First-principles data

## Ge2N2O (Cmc2_1)
PBEsol results
volume: 14 A^3/atom
experiment: volume 13.68 Å³/atom (diffraction)

## scheelite-type YVO4 (I41/a)
LDA results
volume: 11 A^3/atom
experiment: YVO4 (I41/amd): volume 13.28 Å³/atom (diffraction)

## Rb2BiSbO4 (C2)
r2SCAN results
volume: 21 A^3/atom

## W2SSe3 (P3m1)
optB88-vdW results
volume: 21 A^3/atom

## CrTe2 (P63/mmc)
r2SCAN+rVV10 results
remark: not the ground state; doubtful
volume: 25 A^3/atom

## KNaRbIrH6 (F-43m)
PBEsol results
volume: 14 A^3/atom

## TiNb2Si6 (C222)
BEEF-vdW results
volume: 14 A^3/atom

## TaTe4 (P4/mcc)
PBEsol results
volume: 29 A^3/atom
experiment: TaTe4 (P4cc): volume 28.89 Å³/atom (diffraction)

## LiCuGa2Se4 (I-42m)
HSE06 results
volume: 23 A^3/atom

## t-zirconia
PBEsol results
volume: 11 A^3/atom
experiment: volume 11.13 Å³/atom (diffraction)

## In2GaBP4 (Pmm2)
PBEsol results
volume: 20 A^3/atom

## Sc2GeSe4 (R-3m)
PET-OMat-S+D3(BJ) (machine-learned potential) results
volume: 25 A^3/atom

## Ti6ZnAl (Pm-3)
HSEsol results
volume: 16 A^3/atom

## AlB2N3 (Cm), uniaxially strained by -2% along [100]
r2SCAN+rVV10 results
volume: 8 A^3/atom

## MgLuNO (Pmma)
r2SCAN+D4 results
volume: 13 A^3/atom

## Pd3S2 (R32)
TM results
volume: 17 A^3/atom

## Li2GeS3 (lithium metathiogermanate) (Imm2)
r2SCAN results
volume: 20 A^3/atom

## SiGe (P-3m1), under biaxial strain of +1.5% in the (0001) plane
WC results
volume: 22 A^3/atom

## beta-NaFeO2-type magnesium silicon nitride, uniaxially strained by -2.4% along [100]
PBEsol results
volume: 11 A^3/atom

## Sn4PbGeS2Te4 (Cm)
PET-OMat-S (machine-learned potential) results
volume: 30 A^3/atom

## Hf2TiZrN4 (P2/m)
MACE-MPA-0 (machine-learned potential) results
volume: 11 A^3/atom

## NbMo4Si (Amm2), uniaxially strained by -1% along [001]
PBEsol results
volume: 15 A^3/atom

## NbPd6Sn (P4/mmm)
r2SCAN results
volume: 16 A^3/atom

## TiAl3-type TaPt3
LDA results
volume: 15 A^3/atom
experiment: TaPt3 (Pmmn): volume 15.39 Å³/atom (diffraction)

## Ba4Se3Te (Pmmm)
HSE06 results
volume: 38 A^3/atom

## CsRbLi2S2 (P4mm)
Hartree-Fock results
remark: doubtful: the cell isn't fully relaxed
volume: 28 A^3/atom

## ZrTe2 (zirconium ditelluride) (R-3m), under biaxial strain of +1% in the (0001) plane
HSE06+D3(BJ) results
volume: 30 A^3/atom

## PtAu2 (P-3m1)
PBEsol results
volume: 16 A^3/atom

## LaMg2As2 (C2/m)
optPBE-vdW results
volume: 25 A^3/atom

## SiC (silicon carbide) (I2_12_12_1), under biaxial strain of +1% in the (001) plane
PET-OMAD-S (machine-learned potential) results
volume: 11 A^3/atom
experiment: unstrained SiC (R3m): volume 10.33 Å³/atom (diffraction)

## LaAgMgCd4 (P4/mmm)
WC results
volume: 24 A^3/atom

## In2Al5Sb4As3 (R3m), at 2 GPa
HSE06 results
volume: 27 A^3/atom